Calculated properties

r²SCAN run on Ti4Fe8Sn3C [Pm-3m] finished: V/N = 12.5 Å³ per atom
PBE run on WGeSi [No. 63] finished: V/N = 14.5 Å³ per atom
PBEsol run on Al2GaP2As(11-20) surface [No. 156], film 3.9 angstroms in thickness finished: electron affinity (EA) = 3.83 eV
PBEsol run on CsOs2O6 [No. 141], point defect Sr_Cs, substitution level 1/4 (remark: doubtful: it includes the strain energy of another functional's geometry) finished: substitution energy = -1.42 eV
optB88-vdW run on ordered Hf0.5Zr0.5S2 [No. 10] (remark: doubtful: it includes the strain energy of another functional's geometry) finished: formation enthalpy = -1.78 eV per atom
PBEsol run on AsP2N5 [No. 8] finished: theoretical energy band gap = 2.43 eV
HSE06@PBE run on ZnS, (10-10) film, about 13 Å thick, with Se for the outermost S finished: theoretical smallest direct gap = 2.722 eV
PET-OMat-S+D3(BJ) (machine-learned potential) run on tetradymite-type Bi2Se2Te, two-dimensional structure, 2-layer slab finished: cleavage energy = 0.35 J/m²
r²SCAN run on MnAlGe, (100) film, about 10 Å thick, with Fe for the outermost Mn finished: D(E) averaged from about 0.2 eV below to about 0.2 eV above EF = 0.415 states/eV per atom, spin polarisation in the vicinity of the Fermi level = -25.05 %, largest local spin magnetic moment μ_spin = 2.881 μB
vdW-DF2 run on Ga, (0001) slab, approximately 12 Å thick finished: work function = 4.53 eV
PBE run on ScGa3O6 [No. 146] finished: ρ_calc = 5.496 g/cc, average nearest-neighbor distance = 1.967 Å, lattice parameter along the a axis = 5.142 Å, c lattice constant = 13.86 Å, average distance from Ga to its 6 nearest neighbors = 2.041 Å
PBEsol run on Cr2TiS4 [No. 12] finished: D(E) averaged from about 0.2 eV below to about 0.2 eV above EF = 0.517 states/eV per atom, spin polarisation in the vicinity of the Fermi level = 27.23 %, largest local spin magnetic moment μ_spin = 2.410 μB
LDA run on PbSiN2 [No. 156], two-dimensional structure, 1 layer thick (remark: doubtful: it includes the strain energy of another functional's geometry) finished: formation enthalpy = -0.39 eV per atom
r²SCAN run on YBiSbO4Br [No. 139] finished: V/N = 16.8 Å³ per atom
PBE run on ordered In0.875Ga0.125As0.125Sb0.875 [No. 1], point defect Sb_In (q = 0) (site 6 of 7), calculated in a cell of 32 atoms finished: theoretical energy gap between occupied and unoccupied states = 0.000 eV
HSE06@PBE run on delafossite AgAlO2(11-20) surface [No. 166], film 5.8 angstroms in thickness finished: ionization potential = 6.25 eV
r²SCAN run on A15 V3Si [Pm-3n], Sb substituting for Si, 1 in 8 finished: lattice parameter along the a axis = 4.713 Å, doped-site bond distance d_avg, averaged over the 12 nearest neighbours = 2.729 Å, change in average atomic volume = 2.012 %
PBEsol run on CuCrS2 [No. 160] finished: lattice parameter along the a axis = 3.462 Å, c lattice constant = 18.12 Å, ρ_calc = 4.756 g/cc, average nearest-neighbor distance = 2.259 Å, separation of the closest pair of atoms = 2.179 Å [experimental value: a = 3.48, c = 18.689 Å (layered rhombohedral, ordered, hexagonal setting, powder X-ray diffraction)]
SevenNet-l3i5 (machine-learned potential) run on InAlO3(010) surface [No. 9], film 12.3 angstroms in thickness finished: surface energy σ = 1.17 J/m²
PBE run on Si6C5Ge [Cm] finished: D(E) averaged from about 0.4 eV below to about 0.4 eV above EF = 0.102 states/eV per atom
r²SCAN run on ordered AgAl0.5Ga0.5AsI(100) surface [No. 5], film 9.2 angstroms in thickness (remark: doubtful: it includes the strain energy of another functional's geometry) finished: surface energy σ = 0.51 J/m²
PBEsol run on Sc2InN3(10-10) surface [No. 164], film 5.6 angstroms in thickness finished: theoretical energy band gap = 0.48 eV
r²SCAN run on MoGeO4 [Cmmm], (010) surface, 6.7 Å film (remark: not the ground state) finished: D(E) averaged from about 0.2 eV below to about 0.2 eV above EF = 0.287 states/eV per atom, spin polarisation in the vicinity of the Fermi level = 80.97 %, largest local spin magnetic moment μ_spin = 1.516 μB
PBEsol run on orthorhombic perovskite SrZrO3(001) surface [No. 62], film 11.5 angstroms in thickness finished: average nearest-neighbor distance = 2.112 Å, slab thickness between the outermost nuclei = 10.43 Å, separation of the closest pair of atoms = 1.925 Å
PBE run on L12 Ag3Au [No. 221] finished: K0 = 103 GPa
r2SCAN+D3(BJ) run on Hf2SnS6 [P-3m1] finished: lattice parameter along the a axis = 3.632 Å, c lattice constant = 17.68 Å
PBEsol run on cristobalite-type GeO2(100) surface [No. 92], film 10.0 angstroms in thickness finished: surface energy σ = 0.48 J/m²
LDA run on Bi2SbGaTe6 [Cm] (remark: doubtful) finished: D(E) averaged from about 0.2 eV below to about 0.2 eV above EF = 0.150 states/eV per atom
HSE06@PBE run on ordered Ge0.5Si0.5O2 [No. 113] finished: theoretical smallest direct gap = 4.960 eV
LDA run on GeSb2Se2Te2(10-11) surface [No. 166], film 11.0 angstroms in thickness (remark: doubtful: it includes the strain energy of another functional's geometry) finished: surface energy σ = 0.41 J/m²
PET-OMat-S (machine-learned potential) run on ordered PtGe0.5Si0.5(010) surface [No. 26], film 12.2 angstroms in thickness finished: surface energy σ = 1.48 J/m²
PBEsol run on HfO2 [Pca21], (100) surface, 7.8 Å film finished: electron affinity (EA) = 3.28 eV [experimental value: HfO2 (phase not stated): electron affinity 2.5 eV]